Computed values

At the GGA-PBEsol level, Cd3SSe2 (I-4m2) shows a volume of 26.9 Å³/atom. According to r²SCAN, K2Ga2GeO6 (#12) (at 9 GPa) has a volume of 11.8 Å³/atom. At the HSE level, Sn2Ge5C (#35) (+0.8% biaxial strain in the (100) plane) shows a volume of 22.6 Å³/atom. According to GGA-PBEsol, HfPtNiCu (#47) has a volume of 14.1 Å³/atom. According to HISS, ordered Sn1.5Si0.5Pb3 (#160) has a volume of 36.4 Å³/atom. At the GGA-PBEsol level, CaMnF6 (R-3) (remark: doubtful: two programs disagree under PBEsol) shows a volume of 14.8 Å³/atom. According to GGA-PBEsol, IrNiCuAl3 (#99) has a volume of 12.7 Å³/atom. According to r²SCAN, BeZn3Se2Te2 (#25) (at 3 GPa) has a volume of 23.0 Å³/atom. At the r2SCAN+rVV10 level, ScNi4Cu (F-43m) (at 4 GPa) shows a volume of 11.8 Å³/atom. According to DFT-LDA, Al2SiS (#122) has a volume of 21.0 Å³/atom. According to DFT-LDA, Hf6N2O (#162) has a volume of 14.8 Å³/atom. According to r2SCAN+rVV10, SnH (#164) has a volume of 23.0 Å³/atom. In experiments on SeO2 (P42/mbc), the volume is 14.65 Å³/atom (173 K, diffraction). At the GGA-PBEsol level, SeO2 (selenium(IV) oxide) (#40) shows a volume of 14.9 Å³/atom. According to MACE-MPA-0 (machine-learned potential), SnGeSSe (#160) (at 1.5 GPa) has a volume of 23.2 Å³/atom. According to DFT-LDA, CoPdPt2N (#123) has a volume of 12.5 Å³/atom. In the lab, ScVO4 (I41/amd) shows a volume of 11.79 Å³/atom (296 K, diffraction). At the TM level, ScVO4 (scandium vanadate) (#63) shows a volume of 13.0 Å³/atom. At the LAK level, NaRa2O6Br (#225) (-0.5% biaxial strain in the (001) plane) shows a volume of 14.8 Å³/atom. According to MACE-MPA-0 (machine-learned potential), GaAlAsSb (#25) (-0.8% biaxial strain in the (001) plane) has a volume of 26.3 Å³/atom. According to r2SCAN+D3(BJ)+SOC, pyrochlore Lu2Ti2O7 (Fd-3m) (at 6 GPa) has a volume of 11.0 Å³/atom. Experimentally, unstrained BaSiF6 (R-3m) has a volume of 13.08 Å³/atom (diffraction). According to PET-MAD-S 1.6 (machine-learned potential), BaSiF6 (barium fluorosilicate) (#166) (+3% uniaxial strain along [0001]) has a volume of 13.3 Å³/atom. When TaN (P-62m) at ambient pressure is measured, the volume is 11.34 Å³/atom (diffraction). At the r2SCAN+SOC level, ε-tantalum mononitride (#189) (at 4 GPa) shows a volume of 11.2 Å³/atom. According to HISS, Co2TaAl3 (Cmmm) has a volume of 13.2 Å³/atom. At the r²SCAN level, Sr2CdSb2 (#36) shows a volume of 34.1 Å³/atom. According to PET-MAD-S 1.6 (machine-learned potential), Ag8SF6 (#148) has a volume of 16.0 Å³/atom. At the PET-MAD-S 1.6 (machine-learned potential) level, Zr2CuAl (I4/mmm) shows a volume of 18.1 Å³/atom. According to GGA-PBEsol, La3Bi2Te (Immm) has a volume of 34.4 Å³/atom. At the r²SCAN level, TaFeNiGa (#119) shows a volume of 13.1 Å³/atom. At the HSE06+D3(BJ) level, TaPt2SSe5 (#156) (at 3 GPa) shows a volume of 18.7 Å³/atom. At the OFR2 level, Ca2Pd4SiGeAs2 (Amm2) shows a volume of 18.1 Å³/atom. At the r²SCAN level, Cd2Sn2PSb3 (#5) shows a volume of 32.3 Å³/atom. At the r²SCAN level, ZrPdAuSn (#216) shows a volume of 18.8 Å³/atom. At the r²SCAN level, Cu5Ge (#10) shows a volume of 12.0 Å³/atom.